Calculated properties

Sn6Ge2Te5Se3 (Immm, orthorhombic) by GGA-PBEsol (remark: doubtful: the cell and its end members may not have kept one structure) -> mixing energy relative to Sn3GeTe4 and Sn3GeSe4 in the P4/mmm structure 11.52 meV atom⁻¹
Ni2GaP (P2_1/c, monoclinic), (001) slab, 7.8 Å film by HSE -> work function Φ 4.7 eV
NiSbAs (Pmn2_1, orthorhombic), (010) slab, 9.8 Å film by GGA-PBEsol -> theoretical E_g 0.0 eV
Sr2Pd3InGe4 (C222, orthorhombic) by LDA -> D(E) averaged from about 0.4 eV below to about 0.4 eV above E_F 0.432 states/eV per atom
Sr5Se4Te (I4/m, tetragonal) by GGA-PBEsol -> elastic constant C13 13.63 GPa, elastic constant C33 100.6 GPa, elastic constant C44 19.62 GPa, Poisson's ratio (Voigt–Reuss–Hill average) 0.237, longitudinal sound velocity v_l (polycrystalline) 4.099 km s⁻¹, polycrystalline shear wave velocity 2.405 km s⁻¹
Ca2Pd3Ag (R-3m, rhombohedral), point defect V_Ag (q = 0), 24-atom cell by GGA-PBEsol -> D(E) averaged from about 0.4 eV below to about 0.4 eV above E_F 0.443 states/eV per atom
Y2NiZn7 (P-4m2, tetragonal), point defect Ni_Zn (q = 0) (site 1 of 5), 30-atom cell by HISS -> D(E) averaged from about 0.4 eV below to about 0.4 eV above E_F 0.446 states/eV per atom
Sr6IrRh (Amm2, orthorhombic), point defect V_Sr (q = 0) (site 2 of 4), 24-atom cell, from the pure elements by rev-vdW-DF2 (remark: doubtful: it includes the strain energy of another functional's geometry) -> defect formation enthalpy ΔH_f 2.1 eV
Al2PSb (Fdd2, orthorhombic) by HSE (remark: doubtful) -> electron effective mass m* 0.32 m₀
CuCdAlTe3 (Cm, monoclinic), (010) slab, 8.7 Å film by HSE -> theoretical E_g 2.1 eV
Hf2ZrSn2S10 (Cm, monoclinic) by r2SCAN+rVV10 -> theoretical E_g 0.8 eV
BaNiCu2 (R3m, rhombohedral) by SevenNet-0 (machine-learned potential) -> formation enthalpy 0.0 eV atom⁻¹
Ba8ZnGa2 (P-1, triclinic), point defect H_i (q = 0), 33-atom cell by r²SCAN -> D(E) averaged from about 0.4 eV below to about 0.4 eV above E_F 0.906 states/eV per atom
InGa7AsP7 (Pm, monoclinic), far pair by PBEsol+D3 (remark: doubtful: it includes the strain energy of another functional's geometry) -> pair association energy (negative favors association) 0.082 eV
CdIn4Sb4S (R3m) by SG4 (remark: doubtful: it includes the strain energy of another functional's geometry) -> formation enthalpy -0.1 eV atom⁻¹
NbNi3Se4 (P-43m, cubic), point defect Pt_Ni, 1 in 12 by TM (remark: doubtful: it includes the strain energy of another functional's geometry) -> energy of substitution 0.4 eV
Cr3Si-type Nb3Si, point defect Ta_Nb, 1 in 24 by SevenNet-0 (machine-learned potential) -> energy of substitution 0.0 eV
CaMnGe2O7 (C2, monoclinic), substitutional vanadium impurity at the Ge site, 1 in 6 by HSE -> unit cell dimension a 6.787 angstrom, b 8.471 angstrom, unit-cell parameter c 4.731 angstrom, ⟨d_NN⟩ (dopant site, 4-fold coordination) 1.698 angstrom, ΔV_atom/V_atom 3.236 %
BaCa2Zn2Ga2 (R-3m, rhombohedral), (11-20) slab, 11.4 Å film by PET-MAD-S 1.6 (machine-learned potential) -> surface energy per unit area 0.8 J/m^2
HfSn4S3Se7 (P3m1, trigonal), point defect H_i (q = 0), 45-atom cell, from the pure elements by r2SCAN+D3(BJ) -> defect formation enthalpy ΔH_f 0.9 eV
FeCoPt3Ni4 (Cm, monoclinic) by PET-OMat-S (machine-learned potential) -> bulk modulus 120 GPa
CrAl (Imma), neutral Cr vacancy, 36-atom cell by GGA-PBEsol (remark: doubtful) -> D(E) averaged from about 0.4 eV below to about 0.4 eV above E_F 0.757 states/eV per atom, spin polarization near the Fermi level -3.17 %, net spin magnetization integrated over the cell 2.411 μB, largest local magnetic moment (spin contribution) 1.475 μB
In4Ga2PAs5 (C2, monoclinic) by HSE -> theoretical largest gap near E_F 0.706 eV, theoretical HOMO-LUMO gap 0.706 eV
CaV2O5 (Pmmn, orthorhombic) by HSE (remark: not the ground state) -> unit cell dimension a 3.562 angstrom, b 11.31 angstrom, unit-cell parameter c 5.025 angstrom [experiment: a = 3.6 Å (X-ray diffraction, on the paper's own axes)]